{"compound": "SiO2 (silica)", "space_group": "P21/c", "method": "PBEsol", "calculated smallest direct gap [eV]": 5.679, "experimental value": "SiO2 (P42/mnm): optical gap 8.75 eV (single crystal, 290 K, optical absorption threshold)"}